DFT results

omega-Ti, +1% [11-20] uniaxial strain by WC => electronic density of states near the Fermi level (within about 0.2 eV) 0.996 states/eV per atom, average electron speed at the Fermi level 2.163 10⁵ m/s
Ti2CS MAX phase by PBE => mean atomic volume 12.5 A^3/atom; vs expt.: volume 12.49 Å³/atom (diffraction)
C15 ZrMo2 in Fd-3m by LDA (VWN) => electronic density of states near the Fermi level (within about 0.2 eV) 0.573 states/eV per atom
beta′-ZnAg in Pm-3m by SevenNet-0 (machine-learned potential) => elastic stiffness c11 83.59 GPa, elastic stiffness c12 90.00 GPa, elastic stiffness c44 18.91 GPa; vs expt.: C11 101.9 GPa (ultrasonic pulse-echo data of Matsuo 1980), C44 54.8 GPa (ultrasonic pulse-echo data of Matsuo 1980)